Computed values

(010) delta-PtBi2 surface, 10.2 Å thick film
functional: HSE06
calculated electronic band gap: 0.00 eV
measured: bulk PtBi2 (Pa-3): band gap 0 eV (a metal, no gap)

PdCo2RhO6 [R3]
functional: HSE06
calculated electronic band gap: 1.14 eV

NiGaO3, (001) film, about 9 Å thick ({0001} on the underlying hexagonal axes), with Sc for the outermost Ga
functional: HSE06
calculated electronic band gap: 1.98 eV

Bi2 Cu1 U1 [#129]
functional: PBEsol
remark: not the ground state
calculated electronic band gap: 0.00 eV

L12 TiPd3 [Pm-3m], (311) surface, 7.0 Å film
functional: HSE06
calculated electronic band gap: 0.00 eV

Cd1 Rb2 Sn1 [#63]
functional: r2SCAN
calculated electronic band gap: 0.33 eV

(10-10) In1 La1 Ni2 surface [#194], 11.5 Å thick film
functional: r2SCAN
calculated electronic band gap: 0.00 eV

TiMo8 [C2/m], (100) surface, 18.0 Å film
functional: HSE06
calculated electronic band gap: 0.00 eV

(010) Ag1 Pd1 Sr2 surface [#11], 6.9 Å thick film
functional: HISS
calculated electronic band gap: 0.00 eV

ordered Mg0.5Cd0.25Hg0.25Se [#156]
functional: HSE06
calculated electronic band gap: 1.38 eV

Ba2TbSbO6 [Fm-3m], (110) surface, 8.9 Å film
functional: HSE06
calculated electronic band gap: 2.20 eV

Lu2 O7 Ti1 Zr1 [#74]
functional: DD-r²SCANH
calculated electronic band gap: 4.59 eV

(11-20) Ni1 P2 Si1 surface [#156], 5.2 Å thick film
functional: PBEsol+DMFT
calculated electronic band gap: 0.00 eV

(11-20) Bi1 P1 Sc2 surface [#194], 9.4 Å thick film
functional: HSE06
calculated electronic band gap: 0.00 eV

Hf2TiSe6 [P-31m], sheet, 4 layers
functional: r²SCAN+D3(BJ)
calculated electronic band gap: 0.35 eV

In3BiTe [P21/m], (010) surface, 7.1 Å film
functional: HSE06
calculated electronic band gap: 0.00 eV

Ga2 Mg1 Se3 Te1 [#5]
functional: HSE06
calculated electronic band gap: 2.32 eV

ordered CuSbSe0.5S0.5Te [#10]
functional: HSEsol
calculated electronic band gap: 0.80 eV

(110) Co4 Fe1 Ga5 surface [#123], 8.0 Å thick film
functional: HSE06
calculated electronic band gap: 0.00 eV

(0001) Ca2 Pd6 Sn1 surface [#164], 6.0 Å thick film
functional: HSE06
calculated electronic band gap: 0.00 eV

(110) Cd1 Hg2 Te3 surface [#22], 4.5 Å thick film
functional: HSE06
calculated electronic band gap: 0.00 eV

(10-11) Al1 Mo2 surface [#164], 4.4 Å thick film
functional: HSE06
calculated electronic band gap: 0.00 eV

Al1 In2 Sb3 [#59]
functional: r²SCAN-L
calculated electronic band gap: 0.00 eV

ordered Cd0.5Hg0.5S, thin film exposing the (100) face, approx. thickness: 10 Å, orientation: {110} (parent cubic basis), substitution: Te for outermost S
functional: TASK
calculated electronic band gap: 1.32 eV

(100) Ca1 In2 Pd4 surface [#136], 7.8 Å thick film
functional: r2SCAN
calculated electronic band gap: 0.00 eV

As1 Ge1 Se1 [#12]
functional: rVV10
calculated electronic band gap: 0.00 eV

InAlSeS [Pnma]
functional: LDA
calculated electronic band gap: 0.67 eV

Ir2Ni12CuAg [Cmmm]
functional: r2SCAN
calculated electronic band gap: 0.00 eV

(100) B1 Ir2 Zn2 surface [#127], 8.5 Å thick film
functional: r²SCAN+SOC
calculated electronic band gap: 0.00 eV

C1 N2 Nb1 Zr2 [#164]
functional: optB88-vdW
calculated electronic band gap: 0.00 eV

S1 Zn1 [#8]
functional: PBEsol
calculated electronic band gap: 2.12 eV
measured: S1 Zn1 (phase not stated): band gap 3.6 eV (300 K)

(110) Ir5 Ta4 Zn1 surface [#123], 8.1 Å thick film
functional: HSE06
calculated electronic band gap: 0.00 eV